C6H12O6 (P-1): theory against experiment

### Volume
| source | value | notes |
|---|---|---|
| r²SCAN+rVV10 | 7.51 Å³/atom | calculated |
| lab | 7.89 Å³/atom | 180 K, diffraction |